trigonal indium gallium aluminum antimonide (InGaAlSb3) (P3m1), neutral point defect V(Al), 24-atom cell, from the pure elements
functional: r²SCAN
ΔEf: 2.45 eV

CaZnC2O6 (R-3), Ga substituting for C, 1 in 8
functional: PBEsol
substitutional energy: 2.83 eV

triclinic La8O4SeS7 (P1)
functional: PBE+D3(BJ)
remark: doubtful
electron effective mass m*: 1.54 m0

cubic SnSi3C4 (P-43m)
functional: PET-OMat-S+D3(BJ) (machine-learned potential)
isotropic aggregate VP: 9.290 km s⁻¹
polycrystalline shear wave velocity: 5.788 km s⁻¹
Debye temperature derived from elastic moduli: 840.5 K

orthorhombic titanium palladium silicide (TiPdSi2) (Pmn2_1)
functional: PBEsol
mean density of states in a window of roughly ±0.4 eV centred on EF: 0.453 states/eV per atom

tetragonal SnSiGe2 (I-42d), (110)-oriented surface, 6.3 Å film, hydrogen-capped
functional: PBEsol
ionization energy: 4.69 eV

L12 NbRu3, (111)-oriented surface, 9.0 Å film
functional: PBE
specific surface energy: 2.21 J/m2

Ge2SSe (Pmc21), sheet, 2 layers
functional: HSE06@PBE
calculated VBM–CBM gap: 1.68 eV
experiment: bulk Ge2SSe (alloy, Pnma): band gap = 1.38 eV (polarised absorption and photoreflectance)

monoclinic Al3GaP3As (Cm)
functional: PBEsol
Ga–neighbour distance averaged over the 4 closest atoms: 2.376 angstrom
Al–neighbour distance averaged over the 4 closest atoms: 2.392 angstrom

ThRh2 (P63/mmc), (10-10) surface, 4.0 Å film
functional: PBEsol
specific surface energy: 1.69 J/m2

rhombohedral copper zinc selenide (CuZnSe2) (R3m)
functional: PBEsol
formation enthalpy: -0.36 eV atom⁻¹

AlCu (C2/m), (100) surface, 12.9 Å film
functional: LDA
mean density of states in a window of roughly ±0.2 eV centred on EF: 0.295 states/eV per atom

FeSb2, (001) film, about 8 Å thick
functional: r²SCAN
net magnetization: 0.68 μB per atom

TiSi (titanium monosilicide), (010)-cut slab, about 7 Å thick, with Cu for the outermost Si
functional: HSE03
calculated VBM–CBM gap: 0.00 eV

hexagonal lanthanum zinc lead silicide (La2Zn6PbSi3) (P-6m2)
functional: PET-OMat-S (machine-learned potential)
remark: doubtful: the cell and its end members may not have kept one structure
ΔE_mix vs. P6/mmm LaZn3Si2 and P6/mmm LaZn3Pb2: 35.94 meV atom⁻¹

rhombohedral nickel carbide
functional: PBE
mean density of states in a window of roughly ±0.4 eV centred on EF: 0.587 states/eV per atom

IrTe2 (Pa-3), (001) surface, 9.8 Å film
functional: vdW-DF-cx
mean density of states in a window of roughly ±0.2 eV centred on EF: 0.532 states/eV per atom

TiS2 (Pca21), (010) surface, 11.8 Å film
functional: r²SCAN
electron affinity χ: 5.55 eV

In2AlP2As (Imm2), (010) surface, 12.4 Å film
functional: PBE
specific surface energy: 0.60 J/m2

monoclinic NaLiCO3 (lithium sodium carbonate) (C2/m)
functional: PBE
remark: doubtful: it includes the strain energy of another functional's geometry
ΔE_mix vs. C2/m Na2CO3 and C2/m Li2CO3: 47.67 meV atom⁻¹

orthorhombic molybdenum rhenium telluride (Mo3ReTe8) (Pmm2), neutral point defect V(Te) (site 4 of 4), 24-atom cell, from the pure elements
functional: optB88-vdW
remark: doubtful: it includes the strain energy of another functional's geometry
ΔEf: 2.59 eV

antifluorite potassium selenide, (111)-oriented surface, 12.9 Å film
functional: HSE06@PBE
calculated VBM–CBM gap: 2.94 eV

trigonal calcium beryllium arsenide (CaBe2As2) (P-3m1), (11-20)-oriented surface, 5.8 Å film
functional: r²SCAN
ionization energy: 4.35 eV

AlP (aluminum phosphide), (110)-cut slab, about 8 Å thick, with As for the outermost P
functional: r2SCAN+D4
electron affinity χ: 4.23 eV